First-principles data

## Pd2PtGe2 (space group Cmc21, orthorhombic)
r2SCAN results
N(E_F): 0.30 per eV per atom

## sodium phosphate dibasic (space group P21/c, monoclinic)
r2SCAN results
average QTAIM atomic volume of Na: 8.5 Å^3
average QTAIM atomic volume of H: 1.3 Å^3
average QTAIM atomic volume of P: 2.9 Å^3
average QTAIM atomic volume of O: 17.3 Å^3

## chalcopyrite zinc silicon diarsenide
r2SCAN results
ab-plane hole mass: 0.40 mₑ
m*_h,∥c: 0.29 mₑ

## Ti2VIr (space group P4/mmm)
r2SCAN results
closest Ti–Ir contact distance: 2.69 Å
closest Ti–V contact distance: 2.69 Å

## BiBrCl2 (space group Cm)
r²SCAN+rVV10 results
ΔE_f: -1.07 eV per atom

## Ba2OTe (space group Cmcm)
r²SCAN+rVV10 results
ratio of bulk modulus to shear modulus: 2.26
longitudinal sound velocity: 3.42 km/s
shear-wave speed c_s: 1.80 km/s
Debye-averaged speed of sound: 2.01 km/s
Θ_D: 187 K
κ_L,min: 0.38 W/(m K)
measured: Ba2OTe (P4/nmm): Debye temperature = 158 K (calorimetric, T^3 term of heat capacity)

## Ba3Fe2RhO9 (space group P63mc, hexagonal)
r²SCAN+U results
electric field gradient V_zz at Rh: 0.80 ×10²¹ V/m²
asymmetry parameter of the electric field gradient at Rh: 0.00

## MgRhIrSn (space group F-43m)
r2SCAN results
Rh 4d partial density of states at the Fermi level per eV per Rh atom: 0.76
Ir 5d partial density of states at the Fermi level per eV per Ir atom: 0.51
Sn 5s partial density of states at the Fermi level per eV per Sn atom: 0.024
Sn 5p partial density of states at the Fermi level per eV per Sn atom: 0.24

## LaCo3 (space group R-3m, rhombohedral)
r2SCAN results
imaginary part of the interband dielectric function at 0.5 eV: 71
imaginary part of the interband dielectric function at 0.75 eV: 35
imaginary part of the interband dielectric function at 1 eV: 25
imaginary part of the interband dielectric function at 1.25 eV: 19
imaginary part of the interband dielectric function at 1.5 eV: 20
imaginary part of the interband dielectric function at 2 eV: 24

## Hf3Rh4Ag (space group R-3m, rhombohedral)
r2SCAN results
maximum ρλ over the transport axes: 15.5 ×10⁻¹⁶ Ω m²

## La6AuIn2 (space group P-62m)
r2SCAN results
number of electrons in occupied 5d states per La atom: 2.2
occupied La 5d band centre relative to E_F: -1.19 eV
number of electrons in occupied 4f states per La atom: 0.1
occupied La 4f band centre relative to E_F: -0.88 eV
number of electrons in occupied 5d states per Au atom: 9.4
occupied Au 5d band centre relative to E_F: -5.10 eV

## CsK4Cl5 (space group Immm)
r²SCAN+rVV10 results
average QTAIM atomic volume of Cs: 37.3 Å^3
average QTAIM atomic volume of K: 22.0 Å^3
average QTAIM atomic volume of Cl: 39.8 Å^3

## MgCu5Au7 (space group Imm2, orthorhombic)
r2SCAN results
N(E_F) including spin-orbit coupling: 0.28 per eV per atom

## AgTeO3 (space group P21/c, monoclinic)
r2SCAN results
E_above_hull: 0.0 meV atom⁻¹
E_coh: 3.54 eV per atom
crystallographic density D_x: 6.24 g cm⁻³
DFT+SOC formation energy: -0.789 eV per atom

## LiBiCu2O4 (space group P4/nmm)
r²SCAN+U results
cell volume per atom: 12.6 A^3/atom

## BaIn(AsO4)2 (space group C2/m, monoclinic)
r2SCAN results
absolute value of the nuclear quadrupole coupling constant of indium: 69.8 MHz
position of the highest-frequency peak in the indium NQR spectrum: 11.5 MHz
electric field gradient V_zz at As: 5.80 ×10²¹ V/m²
asymmetry parameter of the electric field gradient at As: 0.81
absolute value of the nuclear quadrupole coupling constant of arsenic: 43.7 MHz
position of the highest-frequency peak in the arsenic NQR spectrum: 24.1 MHz

## BiInGa2S6 (space group C2/c, monoclinic)
r2SCAN results
closest Ga–S contact distance: 2.27 Å
closest In–S contact distance: 2.56 Å
closest Bi–S contact distance: 2.71 Å

## TlHgScF6 (space group P312, trigonal)
r2SCAN results
mean Bader charge on thallium atoms: 0.93 e
mean Bader charge on mercury atoms: 1.34 e
mean Bader charge on scandium atoms: 2.24 e
mean Bader charge on fluorine atoms: -0.75 e

## Rb2KGeBr5 (space group Cmc21, orthorhombic)
r²SCAN+rVV10 results
average QTAIM atomic volume of Rb: 29.1 Å^3
average QTAIM atomic volume of K: 22.7 Å^3
average QTAIM atomic volume of Ge: 19.4 Å^3
average QTAIM atomic volume of Br: 41.1 Å^3

## C32H36Al2Cl2CrN2S2 (space group P-1, triclinic)
r²SCAN+rVV10 results
number of electrons in occupied 3p states per Al atom: 1.0
centroid of the occupied Al 3p PDOS (E_VBM = 0): -3.29 eV
number of electrons in occupied 2p states per C atom: 2.9
centroid of the occupied C 2p PDOS (E_VBM = 0): -4.74 eV
number of electrons in occupied 3p states per S atom: 3.9
centroid of the occupied S 3p PDOS (E_VBM = 0): -3.33 eV

## YPd2Ga (space group Pnma, orthorhombic)
r2SCAN results
width of the hyperbolic region: 0.00 eV
mean imaginary dielectric constant ε₂ due to interband transitions at wavelengths of 800 to 2500 nm: 31

## La7Rh5 (space group C2/m, monoclinic)
r2SCAN results
ΔE_f: -0.70 eV per atom

## dithallium telluride (space group C2/c, monoclinic)
r²SCAN+rVV10 results
closest Tl–Te contact distance: 3.14 Å

## K2BaBe2H8 (space group R-3m)
r2SCAN results
ΔE_f: -0.43 eV per atom

## V3PN (space group Cmcm, orthorhombic)
r2SCAN results
reflectance at 450 nm: 54 %
reflectance at 550 nm: 62 %
reflectance at 633 nm: 64 %
reflectance at 650 nm: 64 %

## LaAuO2 (space group R-3m, rhombohedral)
r2SCAN results
computed band gap E_g: 2.86 eV

## MnGaAm2O6 (space group P21/c, monoclinic)
r²SCAN+U results
E_above_hull: 50 meV atom⁻¹
crystallographic density D_x: 9.99 g cm⁻³
DFT+SOC formation energy: -2.736 eV per atom

## cubic antiperovskite Ba3AsN
r²SCAN+rVV10 results
11 component of the elastic stiffness tensor in Voigt notation: 97.3 GPa
12 component of the elastic stiffness tensor in Voigt notation: 18.0 GPa
44 component of the elastic stiffness tensor in Voigt notation: 24.8 GPa

## C5H12CuIN2S (space group P-1)
r²SCAN+rVV10 results
energy separation ΔE to the next valence band: 0.02 eV

## SrAgAl4 (space group Cmcm, orthorhombic)
r2SCAN results
bare plasma frequency ω_pl: 4.26 eV
√⟨v_F²⟩: 7.84 ×10⁵ m/s
interconnect figure of merit ρλ: 22.9 ×10⁻¹⁶ Ω m²
minimum plasma frequency: 3.44 eV
largest principal value of ω_p: 5.35 eV
product of resistivity and electron mean free path along the most favourable axis: 15.5 ×10⁻¹⁶ Ω m²

## RbSn(SO4)2 (space group P-3, trigonal)
r2SCAN results
ΔE_f: -1.59 eV per atom

## Rb2Sc2Bi2S (space group I4/mmm, tetragonal)
r²SCAN+rVV10 results
average QTAIM atomic volume of Rb: 32.1 Å^3
average QTAIM atomic volume of Sc: 12.5 Å^3
average QTAIM atomic volume of Bi: 56.1 Å^3
average QTAIM atomic volume of S: 26.9 Å^3